{"compound": "hcp lutetium", "system": "uniaxially strained by -2.25% along [0001]", "method": "PET-OMAD-S (machine-learned potential)", "volume [Å3/atom]": 27, "experiment": "unstrained Lu (P63/mmc): volume = 29.69 Å³/atom (diffraction)"}